DFT results

Task: estimate the optB86b-vdW result for 1T-NbTe2 in P-3m1 (+3% biaxial strain in the (0001) plane).
Answer: lowest q = 0 optical phonon frequency ν_opt (minus sign if imaginary) 108.2 cm^-1

Q: What does PW91 give for an isolated sheet of WTiMoS6?
A: The E_vac − E_CBM is 5.88 eV.

Task: estimate the DFT (LDA) result for Na3LiBr4 in No. 215.
Answer: electron effective mass 0.37 m0

Q: What does DFT (PBEsol) give for chalcopyrite ZnGeAs2 in I-42d (-0.5% biaxial strain in the (110) plane)?
A: The unit-cell parameter a is 5.657 Å, the lattice parameter c is 11.14 Å, the theoretical density is 5.365 g/cm³, the average nearest-neighbor distance is 2.432 Å, the shortest As–X distance (X in the first shell) is 2.430 Å and the maximum first-shell As–neighbour separation r_max is 2.443 Å.
Experimentally, unstrained ZnGeAs2 (chalcopyrite, I-42d) has a = 5.672, c = 11.153 Å (298 K) and a density of 5.32 g/cm³.

Task: estimate the DFT (PBEsol) result for γ-Si3N4 in No. 227 (at 3 GPa).
Answer: volume per atom 8.2 Å³ per atom
Experimentally, Si3N4 (P63/m) at ambient pressure has a volume of 10.39 Å³/atom (150 K, diffraction).

Task: estimate the DFT (r2SCAN) result for Ti5Al2C3 MAX phase (+3% biaxial strain in the (0001) plane).
Answer: calculated VBM–CBM gap 0.00 eV

Task: estimate the PET-OMat-S (machine-learned potential) result for ScPb3B3 in No. 160.
Answer: lowest q = 0 optical phonon frequency ν_opt (minus sign if imaginary) 24.56 cm^-1

Q: What does WC give for HfWCSi in No. 160 (-1% uniaxial strain along [1-100])?
A: The electronic density of states near the Fermi level (within about 0.2 eV) is 0.433 states/eV per atom and the mean Fermi speed is 3.935 10⁵ m/s.

Task: estimate the rev-vdW-DF2 result for β-P4S5 (+1.5% uniaxial strain along [001]).
Answer: volume per atom 22.6 Å³ per atom
When unstrained P4S5 (P21/m) is measured, the volume is 23.20 Å³/atom (diffraction).

Q: What does DFT (PBEsol) give for rock salt AlN (-3% biaxial strain in the (001) plane)?
A: The energy relative to the unstrained structure is 27.16 meV/atom and the mean in-plane stress σ∥ (positive = tensile) is -18.86 GPa.

Task: estimate the DFT (LDA) result for SiGe in P63/mmc.
Answer: compression modulus 85 GPa

Q: What does DFT (r2SCAN) give for Sr2TiFeO6 in No. 123?
A: The magnetic moment is 0.37 μB per atom.

Task: estimate the DFT (PBEsol) result for BiSbS3 in No. 5 (+2% biaxial strain in the (001) plane).
Answer: volume per atom 25.2 Å³ per atom

Q: What does DFT (PBE) give for ZrSiO4 in No. 69 (on the lattice of GeSiO4)?
A: The average nearest-neighbor distance is 1.656 Å and the mean bond length between the Zr site and its 4 nearest neighbours is 1.867 Å.

Q: What does DFT (LDA) give for Ag2ClI in P3m1?
A: The mh* (harmonic average over directions) is 0.434 m0.

Q: What does DFT (PBEsol) give for WMoO6 in No. 103 (+1% biaxial strain in the (110) plane)?
A: The out-of-plane strain ε⊥ for the (110) orientation is 0.516 %.

Q: What does DFT (PBEsol) give for Ti3PtSi4 in No. 6?
A: The E_form is -0.65 eV per atom.

Q: What does MS2 give for an isolated sheet of Bi2SeTe2 (remark: doubtful)?
A: The E_vac − E_VBM is 5.45 eV.

Q: What does PBE+U give for CuNiVO4 in Cmcm?
A: The largest single-site spin moment (m_max) is 1.790 Bohr magnetons.

Q: What does DFT (r2SCAN) give for InScN2 in No. 156?
A: The lowest q = 0 optical phonon frequency ν_opt (minus sign if imaginary) is 125.9 cm^-1.

Task: estimate the PBE+D3(BJ) result for Si5Ge3 in P-43m (at 2 GPa).
Answer: electron effective mass 0.31 m0

Task: estimate the DFT (PBE) result for WMo3N4 in No. 187 (-4.5% uniaxial strain along [0001], other dimensions held).
Answer: electronic density of states near the Fermi level (within about 0.2 eV) 0.357 states/eV per atom

Q: What does MACE-MPA-0 (machine-learned potential) give for LaPd5 in P6/mmm?
A: The elastic constant C44 is 43.79 GPa, the Poisson's ratio from the Hill-averaged bulk and shear moduli is 0.325, the isotropic aggregate VP is 4.259 km/s, the polycrystalline shear wave velocity is 2.170 km/s and the Debye temperature (elastic) is 270.6 K.

Task: estimate the DFT (PBEsol) result for MnSe in R-3m.
Answer: volume per atom 18.6 Å³ per atom
Measurements on MnSe (P63mc) find a volume of 24.70 Å³/atom (diffraction).